Simulation summary

hexagonal hafnium diboride / r2SCAN / a-axis lattice constant: 3.133 Å / unit-cell parameter c: 3.478 Å; vs expt.: a = 3.14, c = 3.48 Å (powder)
ordered Ge1.5Si1.5N4 (space group Pm), O substitutional on N (site 6 of 8), substitution level 1/16 / PBEsol / a-axis lattice constant: 7.837 Å / b lattice parameter: 3.024 Å / unit-cell parameter c: 7.876 Å / average distance from the dopant site to its 3 nearest neighbors: 1.849 Å / volume change per atom: 1.473 %
Ge8S2Se5Te (space group Pm) / rev-vdW-DF2 / a-axis lattice constant: 8.798 Å / b lattice parameter: 3.885 Å / unit-cell parameter c: 10.98 Å / β angle of the conventional unit cell: 90.55 deg
L11 CoPt / PBEsol / a-axis lattice constant: 2.668 Å / unit-cell parameter c: 12.71 Å / mass density: 16.15 g/cm³ / average distance from each atom to its closest neighbor: 2.619 Å / minimum nearest-neighbour distance: 2.619 Å; vs expt.: CoPt (P4/mmm): density = 15.5 g/cm³ (equiatomic permanent-magnet alloy)